First-principles data

| crystal | space group | case | functional | remark | result | experiment |
|---|---|---|---|---|---|---|
| MgMnSe₂ | P4̄m2, No. 115 | - | TPSS | doubtful | hole conductivity effective mass (directional harmonic mean) 1.358 m_0 | - |
| Ba₂MgB₆O₁₂ | R3̄, No. 148 | external pressure of 4.5 GPa | GLLB-SC | - | hole conductivity effective mass (directional harmonic mean) 2.923 m_0 | - |
| cubic InN | - | biaxially strained by +3% in the (111) plane, cell otherwise fixed | PBE | - | average nearest-neighbour interatomic distance 2.208 angstrom; d_min(In–first shell) 2.208 angstrom; longest In bond length in the first coordination shell 2.232 angstrom | - |
| rutile SnO₂ | P4₂/mnm, No. 136 | under biaxial strain of +1.2% in the (110) plane | SevenNet-l3i5 (machine-learned potential) | - | min. optical phonon freq. at Γ (imag. as negative) 123.6 cm-1 | - |
| cubic CdS | F4̄3m, No. 216 | under biaxial strain of +3% in the (111) plane | PBE | - | hole conductivity effective mass (directional harmonic mean) 0.341 m_0; total energy per atom referenced to zero strain 13.23 meV per atom; average in-plane stress (tensile positive) 2.680 GPa | unstrained CdS (wurtzite, zincblende): hole mass 0.8 m_e (300 K) |
| ZB InAs | - | under biaxial strain of -1.2% in the (111) plane | CHGNet 0.3.0 (machine-learned potential) | - | atomic volume 29 Å³/atom | unstrained InAs (F-43m): volume 27.79 Å³/atom (diffraction) |
| CrFeB₈ | C2/m, No. 12 | - | PBE | - | computed band-gap energy 0.0 eV | - |
| VO₂ | P4₂/mnm, No. 136 | lattice fixed to that of SnO₂ | PBE | - | net magnetization 0.3 μB/atom | - |
| TiNbO₄ | Pmma, No. 51 | - | PBEsol | - | atomic volume 18 Å³/atom | - |
| Ru₄Ir₃ | P3m1, No. 156 | external pressure of 6 GPa | PBE | - | near-Fermi-level density of states (DOS, window half-width ≈ 0.4 eV) 0.854 states/eV per atom | - |
| Mo₂Se₃Te | Imm2, No. 44 | under biaxial strain of +3% in the (010) plane | LDA | doubtful: the gap is so narrow that the bands may be inverted | conduction-band effective mass 0.66 m_0 | - |
| α-MoB₂ | - | [0001]–[112̄0] shear strain: +2.25% | MACE-MPA-0 (machine-learned potential) | - | min. optical phonon freq. at Γ (imag. as negative) 306.0 cm-1 | - |